According to r2SCAN, BaSrCa5Bi2SiO6 [Amm2] has a cell volume per atom of 20.2 Å3/atom.

When CaGa2O4 (P21/c) is measured, the volume is 13.29 Å³/atom (diffraction). At the r2SCAN level, calcium gallate [#11] shows a cell volume per atom of 11.3 Å3/atom.

At the r2SCAN level, ordered In₀.₅Ga₀.₅N [#21] shows a cell volume per atom of 13.3 Å3/atom.

According to r2SCAN, ordered BaHf₀.₅Zr₀.₅N₂ [#129] has a cell volume per atom of 18.1 Å3/atom.